1. LaYAs2Te2 (space group P21/m), 2 + 2 superlattice: r2SCAN meta-GGA volume 27.5 Å³ per atom
2. Fe4Ti2SiGe (space group P4/nmm), 2 + 2 superlattice: r2SCAN meta-GGA volume 11.5 Å³ per atom
3. lanthanum iron ruthenium germanide (La2FeRuGe2) (space group No. 11), 2/2 superlattice: r2SCAN meta-GGA enthalpy of formation -0.54 eV atom⁻¹
4. BaLi2Ga (space group R-3m): r2SCAN meta-GGA enthalpy of formation -0.22 eV atom⁻¹
5. Sn2Ge2SPoTe2 (space group No. 35), 2/2 superlattice: DFT (PBEsol) volume 28.1 Å³ per atom
6. tantalum niobium gallium carbide (TaNbGaC) (space group No. 6), 1/1 superlattice: r2SCAN meta-GGA DOS within ~0.4 eV of EF 0.320 states/eV per atom
7. scandium aluminum telluride (ScAlTe3) (space group No. 44), 1/1 superlattice: DD-PBE0 theoretical band gap Eg 2.31 eV
8. cubic Laves phase V2Zr: PET-MAD-S 1.6 (machine-learned potential) volume 16.7 Å³ per atom [experiment: volume = 17.15 Å³/atom (diffraction)]
9. SnMoO4 (space group I41md): r2SCAN meta-GGA lattice parameter along the a axis 6.648 Å, unit-cell edge length c 6.423 Å, calculated density 6.521 g cm⁻³, mean distance to the closest neighbouring atom 2.025 Å, mean nearest-neighbour (NN) distance of molybdenum for a coordination number of 6 2.037 Å
10. orthorhombic palladium monogermanide: r2SCAN meta-GGA DOS within ~0.4 eV of EF 0.259 states/eV per atom
11. WB2 (space group R-3m): WC DOS within ~0.4 eV of EF 0.279 states/eV per atom
12. Sr3CaCuAgSb2 (space group Pmm2), 1 + 1 superlattice: MACE-MPA-0 (machine-learned potential) Debye temperature ΘD from the average sound velocity 194.9 K
13. Zr4Mn intermetallic (space group No. 87): BEEF-vdW volume 20.5 Å³ per atom
14. Au2Ti (space group Cmcm): mBEEF DOS within ~0.4 eV of EF 0.636 states/eV per atom, spin polarisation in the vicinity of the Fermi level 16.30 %, largest local spin magnetic moment μ_spin 0.843 Bohr magnetons
15. BaSrGaNbO6 (space group R-3m), 2 + 2 superlattice: DFT (PBEsol) enthalpy of formation -2.82 eV atom⁻¹
16. BaAuGa intermetallic (space group No. 62): DFT-LDA DOS within ~0.4 eV of EF 0.528 states/eV per atom
17. rock-salt stannous telluride (space group No. 225): r2SCAN meta-GGA enthalpy of formation -0.26 eV atom⁻¹ [experiment: formation enthalpy = -61.1 kJ/mol, or -0.317 eV/atom (cubic)]
18. vanadium tungsten carbide (VWC2) (space group No. 44): PET-OMat-S (machine-learned potential) bulk elastic modulus 331 GPa
19. LaCoGa2Bi intermetallic (space group No. 123): DFT (PBEsol) volume 21.9 Å³ per atom
20. lanthanum gold zinc silicide (La2AuZnSi2) (space group No. 187): PET-MAD-S 1.6 (machine-learned potential) G_VRH 39.56 GPa, Young's modulus E in the Hill approximation 101.0 GPa, elastic stiffness c11 141.4 GPa, elastic stiffness c12 55.10 GPa, elastic stiffness c13 47.23 GPa, elastic stiffness c33 105.0 GPa
21. Zr3Au2In intermetallic (space group No. 123): BEEF-vdW enthalpy of formation -0.39 eV atom⁻¹
22. CdSiP2 (space group I-42d): vdW-DF-C09 (remark: doubtful: it includes the strain energy of another functional's geometry) enthalpy of formation -0.18 eV atom⁻¹ [experiment: formation enthalpy = -108.8 kJ/mol]
23. Mo3Cd (space group Pm-3n): r2SCAN meta-GGA enthalpy of formation 0.35 eV atom⁻¹
24. molybdenum aluminum ruthenium nitride (Mo4AlRuN2) (space group No. 187), 1/1 superlattice: AM05 DOS within ~0.4 eV of EF 0.684 states/eV per atom
25. FeCo2Ni2Pt intermetallic (space group No. 8), 2/2 superlattice: PET-OMat-S (machine-learned potential) bulk elastic modulus 168 GPa
26. FePtNi2 intermetallic (space group No. 119): r2SCAN meta-GGA DOS within ~0.4 eV of EF 0.756 states/eV per atom, spin polarisation in the vicinity of the Fermi level -61.66 %, largest local spin magnetic moment μ_spin 3.234 Bohr magnetons
27. tungsten niobium sulfide (WNbS4) (space group No. 187): r2SCAN+D3(BJ) DOS within ~0.4 eV of EF 0.369 states/eV per atom
28. Ga3In3P4As2 (space group No. 21), 2/2 superlattice: HSE06 hybrid DFT volume 23.8 Å³ per atom
29. cobalt nickel silicide (CoNiSi2) (space group No. 11), 2/2 superlattice: PBEsol+SOC net magnetic moment μ 0.07 μB per atom
30. lithium thallium bromide (LiTlBr4) (space group No. 12): DFT-LDA bulk elastic modulus 23 GPa
31. ordered GeIn0.5Ga0.5BiSe (space group No. 156), 1/1 superlattice: r2SCAN+D3(BJ) volume 29.2 Å³ per atom
32. ordered Ba0.5Sr0.5Ag2Al (space group No. 38), 1/1 superlattice: PET-OMat-S (machine-learned potential) enthalpy of formation -0.23 eV atom⁻¹